Computed values

Within MACE-MPA-0 (machine-learned potential), triclinic ZrZnLi₂H₈ (P1̄) (at 5 GPa) is found to have an average volume per atom of 8 Å^3/atom.

Within PBEsol, trigonal InAl₂As₂Bi (P3m1) is found to have an average volume per atom of 27 Å^3/atom.

orthorhombic In₄TeSe₂S (Fmm2) was studied in PET-OMat-S (machine-learned potential), where its average volume per atom equals 30 Å^3/atom.

Within LDA, orthorhombic CSi₇ (Amm2) (at 1.5 GPa) is found to have an average volume per atom of 17 Å^3/atom.

orthorhombic SnGeSi₂O₈ (Imm2) (-2% biaxial strain in the (010) plane) was studied in SevenNet-0 (machine-learned potential), where its average volume per atom equals 9 Å^3/atom.

AgCu5Sn2 (Pm) was studied in LDA, where its average volume per atom equals 14 Å^3/atom.

Within PBEsol, rhombohedral TlBPAs (R3m) is found to have an average volume per atom of 20 Å^3/atom.

Within rev-vdW-DF2, monoclinic SnHfSe₂Te₂ (Pm) (-2.4% biaxial strain in the (100) plane) is found to have an average volume per atom of 28 Å^3/atom.

Within EAM (force field), hexagonal Ag₃Cu₃Ni₂ (P6̄m2) is found to have an average volume per atom of 15 Å^3/atom.

Within PBEsol, Ga5P4As (R3m) is found to have an average volume per atom of 21 Å^3/atom.

Within optB88-vdW, trigonal Sn₃S₂Se (P3̄m1) is found to have an average volume per atom of 26 Å^3/atom.

Within PBE+D3(BJ), monoclinic MoWSe₂Te₂ (Pm) is found to have an average volume per atom of 22 Å^3/atom.

orthorhombic V₂ZrN₃ (Immm) was studied in MACE-MPA-0 (machine-learned potential), where its average volume per atom equals 10 Å^3/atom.

cubic RuSrO₃ (at 5 GPa) was studied in PBEsol, where its average volume per atom equals 12 Å^3/atom. Experimentally, RuSrO3 (Pnma) at ambient pressure has a volume of 12.08 Å³/atom (diffraction).

trigonal Ga₄TeSeS₂ (P3m1) was studied in MACE-MPA-0+D3(BJ) (machine-learned potential), where its average volume per atom equals 24 Å^3/atom.

cubic SnCuNi₂ (Fm3̄m) (+2.4% uniaxial strain along [111]) was studied in PET-MAD-S 1.6 (machine-learned potential), where its average volume per atom equals 13 Å^3/atom. In experiments on unstrained SnCuNi2 (Fm-3m), the volume is 13.05 Å³/atom (diffraction).

tetragonal TiScN₂ (P4/mmm) (at 15 GPa) was studied in LDA, where its average volume per atom equals 9 Å^3/atom.

monoclinic LaKSiS₄ (P2₁/m) was studied in MACE-MPA-0 (machine-learned potential), where its average volume per atom equals 27 Å^3/atom.

Within r2SCAN, orthorhombic HfSi (Cmmm) is found to have an average volume per atom of 17 Å^3/atom. In the lab, HfSi (Pnma) shows a volume of 16.97 Å³/atom (diffraction).

zinc blende ZnSe was studied in PBEsol, where its average volume per atom equals 22 Å^3/atom. In the lab, it shows a volume of 22.76 Å³/atom (diffraction).

Within MACE-MPA-0 (machine-learned potential), rhombohedral LuLaO₃ (R3̄c) is found to have an average volume per atom of 15 Å^3/atom.

Within PBEsol, cubic Co₃O₄ is found to have an average volume per atom of 9 Å^3/atom. Experiment gives it a volume of 9.37 Å³/atom (diffraction).

Within PBE, In2PAs (P3m1) is found to have an average volume per atom of 28 Å^3/atom.

Within PET-MAD-S 1.6 (machine-learned potential), Al₂Ti₅C₃ MAX phase (+3% biaxial strain in the (0001) plane) is found to have an average volume per atom of 14 Å^3/atom.